{"formula": "stannite-type Cu2HgSnTe4", "case": "+0.75% equibiaxial strain in (001)", "xc": "r²SCAN", "atomic volume [Å^3/atom]": 30.5}
{"formula": "ordered Sn0.25Ge1.75C", "sg": "P3m1", "case": "uniaxial strain ∥ [11-20]: +0.5%", "xc": "r²SCAN", "atomic volume [Å^3/atom]": 16.0}
{"formula": "Co2CrMnTa2", "sg": "C2/m", "xc": "PBEsol", "atomic volume [Å^3/atom]": 12.6}
{"formula": "O5Pb2W", "sg": "C2/c", "xc": "PBEsol", "atomic volume [Å^3/atom]": 14.7}
{"formula": "CdSnPAs", "sg": "I212121", "xc": "r²SCAN", "atomic volume [Å^3/atom]": 26.9}
{"formula": "TiCoCuSn", "sg": "F-43m", "xc": "vdW-DF2", "atomic volume [Å^3/atom]": 15.6}
{"formula": "NbSbTi", "sg": "P4/nmm", "xc": "LDA", "atomic volume [Å^3/atom]": 18.2}
{"formula": "YInGaAlSb4", "sg": "Pm", "xc": "r²SCAN", "atomic volume [Å^3/atom]": 33.7}
{"formula": "SrS2", "sg": "Immm", "xc": "r²SCAN", "atomic volume [Å^3/atom]": 26.8}
{"formula": "ordered Zn0.25Cd0.75S0.5Te0.5", "sg": "Cm", "xc": "vdW-DF3-opt1", "atomic volume [Å^3/atom]": 27.5}
{"formula": "CSe2", "sg": "Cmce", "case": "under 3 GPa", "xc": "HSE06+D3", "atomic volume [Å^3/atom]": 24.0}
{"formula": "Ga2Pd", "sg": "I4/mcm", "xc": "PBEsol", "atomic volume [Å^3/atom]": 16.1}
{"formula": "Mo2N3V", "sg": "R32", "xc": "PBEsol", "atomic volume [Å^3/atom]": 9.4}
{"formula": "Ag2CdGeTe4", "sg": "I-42m", "xc": "rev-vdW-DF2", "atomic volume [Å^3/atom]": 32.3}
{"formula": "CaCd2Pt4Y3", "sg": "C2", "xc": "HSE06", "atomic volume [Å^3/atom]": 21.9}
{"formula": "O8P2SrTi", "sg": "C2/m", "xc": "r²SCAN", "atomic volume [Å^3/atom]": 12.9, "observed": "O8P2SrTi (C2/c): volume = 12.90 Å³/atom (293 K, diffraction)"}